AuCuGa2O4 (P-6m2), Ni substituting for Cu, 1 in 4 by BEEF-vdW => total magnetic moment per cell 1.064 μ_B, maximum spin magnetic moment on a single atom 0.765 μ_B
Mg9Si5 (P63/m), Sn substituting for Mg (4-fold site), 1 in 18 by r²SCAN => substitution energy E_sub 1.5 eV
MnCrFe4Pt2Pd4 (P-1, triclinic) by PET-OMat-S (machine-learned potential) => volume 14 Å³ per atom
CuAl2-type Ta2Ni (I4/mcm, tetragonal), gallium replacing nickel (Ga_Ni), 1 of 8 replaced by r²SCAN => density of states N(E) averaged over approximately EF ± 0.4 eV 0.822 states/eV per atom
ordered Hf0.5Zr0.5As0.5P0.5 (P-6m2, hexagonal), chlorine replacing phosphorus (Cl_P), 1 of 8 replaced by r²SCAN => cell parameter a 3.753 angstrom, lattice parameter c 12.57 angstrom, mean dopant-site bond length (CN = 6) 2.713 angstrom, volume change per atom 0.379 %
ordered PbS0.625Se0.375 (P2/m, monoclinic), neutral lead vacancy defect (Vac_Pb) (site 3 of 3), 32 atoms/cell by r²SCAN => mean outward NN displacement Δr around the defect 0.145 angstrom, maximum atomic displacement in the host lattice 0.273 angstrom
GaAlO3 (Cm, monoclinic), lead replacing gallium (Pb_Ga) (site 2 of 3), 1 of 9 replaced by HSE06 => computed largest energy gap near the Fermi level 2.145 eV, computed occupied-unoccupied gap 0.909 eV, total magnetic moment per cell 1 μ_B, maximum spin magnetic moment on a single atom 0.230 μ_B [experiment: GaAlO3 (alloy, R-3c): band gap 6.45 eV (film, XPS energy-loss onset)]
ordered Mg0.5Zn0.5S(110) (I-42d, tetragonal), 5.9 Å thick film by HSE06 => computed band gap Eg 3.9 eV
InGaS2Se (Cm, monoclinic) by r2SCAN+SOC (remark: doubtful: it includes the strain energy of another functional's geometry) => heat of formation -0.7 eV per atom
UTi2O6 (C2/m, monoclinic) by SevenNet-l3i5 (machine-learned potential) => volume 13 Å³ per atom [experiment: volume 12.45 Å³/atom (diffraction)]
Sn3Si2 (Cm), neutral Sn vacancy (site 5 of 6), 30-atom cell by HSE06 => density of states N(E) averaged over approximately EF ± 0.4 eV 0.206 states/eV per atom
La8SbAs4S3 (R-3m, rhombohedral) by PBEsol => heat of formation -1.8 eV per atom